HgMn(SeCN)4 (I-4): theory against experiment

Volume
- calculated, DFT-r2SCAN: 22.63 Å³/atom
- expt.: 21.46 Å³/atom (295 K, diffraction)

Lattice constant c
- calculated, DFT-PBEsol: 4.86 Å
- expt.: 4.58 Å (X-ray diffraction)

Lattice constant a
- calculated, DFT-PBEsol: 11.33 Å
- expt.: 11.454 Å (295 K, diffraction)